First-principles data

We ran r2SCAN on Cu1 Ge1 In2 O6 [C2/c] and found that its V/N is 12.4 Å³ per atom.
When Au1 Cu1 Ni1 Se1 [Immm] is calculated with r²SCAN+rVV10, the V/N is 15.4 Å³ per atom.
When Mn1 Mo4 W3 [Im-3m] is calculated with r2SCAN, the V/N is 15.5 Å³ per atom.
When ScMn3Si [P21/m] is calculated with r2SCAN, the V/N is 15.8 Å³ per atom.
We ran r2SCAN on As4 Ba1 Pd1 Ti2 [P-1] and found that its V/N is 20.7 Å³ per atom.
When cubic SrCoO3 is calculated with r2SCAN, the V/N is 11.0 Å³ per atom. Measurements on SrCoO3 (Pm-3m) find a volume of 11.23 Å³/atom (diffraction).
We ran PBE0 on Li2BaCl4 [I422] and found that its V/N is 25.2 Å³ per atom.
We ran r2SCAN on B3 Ba1 C2 N1 [C2/c] and found that its V/N is 13.4 Å³ per atom.
When Bi3 In3 Na2 [P3m1] is calculated with PBEsol, the V/N is 32.0 Å³ per atom.
When V7CrGa4N4 [Pm] is calculated with r2SCAN, the V/N is 11.7 Å³ per atom.
When O6 Sn1 Ti1 Y2 [R-3] is calculated with r²SCAN+rVV10, the V/N is 14.5 Å³ per atom.
We ran HSE06 on Co1 F3 [C2/m] and found that its V/N is 13.2 Å³ per atom. In experiments on Co1 F3 (R-3c), the volume is 12.09 Å³/atom (diffraction).